DFT results

At the PET-OMat-S (machine-learned potential) level, Zr2PdAl3 [R-3m] shows a cell volume per atom of 18 Å³ per atom. At the PET-OMat-S (machine-learned potential) level, ordered Ta0.5Nb0.5V5 [C2/m, monoclinic] shows a cell volume per atom of 14 Å³ per atom. At the PBEsol level, CdZn2In2O6 [R3m, rhombohedral] (under biaxial strain of +3% in the (11-20) plane) shows a lowest optical-branch frequency at the BZ center (negative for an imaginary mode) of 43.19 cm⁻¹. At the PET-OMat-S (machine-learned potential) level, NaRhS2 [R-3m, rhombohedral] shows a formation enthalpy of -0.6 eV atom⁻¹. At the r2SCAN level, Heusler Co2MnTi [Fm-3m, cubic] (remark: doubtful) shows an electronic density of states near the Fermi level (within about 0.2 eV) of 0.346 states/eV per atom, a Fermi velocity averaged over the Fermi surface of 4.120 10⁵ m/s, a spin polarisation of the electronic states near the Fermi level of 78.07 % and a largest local magnetic moment (spin contribution) of 3.408 μB. At the SevenNet-l3i5 (machine-learned potential) level, Ta2WIr [Fm-3m, cubic] shows a bulk modulus B_0 of 270 GPa. At the mBEEF level, Pb2SnGeP4 [I-4] (remark: doubtful: it relaxed to a cell whose proportions differ from the given one's by over 8%) shows a cell volume per atom of 27 Å³ per atom. At the PBEsol level, V2Ag2C [R-3m, rhombohedral] shows an electronic density of states near the Fermi level (within about 0.2 eV) of 0.716 states/eV per atom, a G_VRH of 61.17 GPa, an E_Hill of 161.9 GPa, an elastic stiffness c11 of 269.4 GPa, an elastic stiffness c12 of 93.77 GPa and an elastic stiffness c13 of 103.1 GPa. At the PET-MAD-S 1.6 (machine-learned potential) level, SrGe3Si [I4mm, tetragonal] shows a formation enthalpy of -0.1 eV atom⁻¹. According to OFR2, ferroelectric LiTaO3 [R3c] has a cell volume per atom of 11 Å³ per atom. As measured, LiTaO3 (R3c) has a volume of 10.56 Å³/atom (diffraction). At the r2SCAN level, Ga2AlBAs4 [R3m, rhombohedral] shows an electron band mass of 0.11 m_e. At the HSE06 level, GaAl2BSb4 [R3m, rhombohedral] (remark: doubtful: it includes the strain energy of another functional's geometry) shows a formation enthalpy of 0.0 eV atom⁻¹. According to r2SCAN, Cd2ZnS2Se [Imm2, orthorhombic] has a formation enthalpy of -0.8 eV atom⁻¹. According to PBEsol, ordered Mg0.25Cd0.25Zn0.5O [I-4m2, tetragonal] has a formation enthalpy of -1.6 eV atom⁻¹. At the PBEsol level, Au2HgGeTe4 [I-42m, tetragonal] shows a cell volume per atom of 31 Å³ per atom. According to PBEsol, ordered Mg0.5Hg0.5Se0.5Te0.5 [R3m, rhombohedral] (remark: doubtful) has a κ_ph ∥ c at room temperature of 1.561 W/m-K. At the HSE06 level, Ba2CdTe2F2 [P-4m2, tetragonal] (lattice fixed to that of Ba2ZnTe2F2) shows a mean NN distance of 2.710 Å and an average of the 4 shortest interatomic distances from the Cd site of 2.811 Å. At the r2SCAN level, Ta4GaZnC2 [P-6m2] shows a formation enthalpy of -0.5 eV atom⁻¹. At the r²SCAN+D3(BJ) level, BeCdSn2SbAs3 [Cm] shows a calculated band gap of 0.0 eV. At the HSE06 level, KCaScF6 [P-6] shows a calculated band gap of 8.5 eV. At the r2SCAN level, Na3WO3F3 [R3] (+2.4% uniaxial strain along [0001], other dimensions held) shows a ΔE vs. the undeformed cell of 1.686 meV/atom and a longitudinal stress in uniaxial tension (+) or compression (−) of 1.685 GPa. At the LDA level, TlAl3P4 [P3m1, trigonal] shows a lowest optical-branch frequency at the BZ center (negative for an imaginary mode) of 46.22 cm⁻¹. According to r²SCAN+D3(BJ), ordered PtTa0.75Nb0.25 [I4/mmm, tetragonal] has a formation enthalpy of -0.7 eV atom⁻¹. According to r2SCAN, AuCuInGaTeSe3 [P1, triclinic] (remark: doubtful: the gap is so narrow that the bands may be inverted) has an electron band mass of 0.05 m_e.